DFT results

According to HSE06+D3, wurtz-stannite CdLi2GeS4 has a volume per atom of 20 Å³ per atom. Measurements on CdLi2GeS4 (Pmn21) find a volume of 21.10 Å³/atom (296 K, diffraction).

At the r2SCAN level, Ca2Pd3AuSi4 (P-4m2) shows a volume per atom of 18 Å³ per atom.

At the r2SCAN+rVV10 level, Sn2Ni2Ba (P4/nmm) shows a volume per atom of 22 Å³ per atom.

At the HSE06+D3 level, Pd8SiSe15O40 (P1) shows a volume per atom of 14 Å³ per atom.